Simulation summary

Within r2SCAN+rVV10, phosphorus pentaselenide (No. 14) is found to have a cohesive energy (E_c) of 2.97 eV/atom. Within r2SCAN+rVV10, BaCuFSe (No. 129) is found to have a volume per atom of 20 A^3/atom. Measurements on FeBO3 (R-3c) find a volume of 8.95 Å³/atom (diffraction). Within optB88-vdW, calcite-type iron borate (No. 167) is found to have a volume per atom of 9 A^3/atom. Experiment gives Cd2SiO4 (Fddd) a bulk modulus of 119.5 GPa (thenardite structure, high-pressure structure refinement). Within vdW-DF2, thenardite-type cadmium orthosilicate is found to have a bulk modulus K of 104 GPa.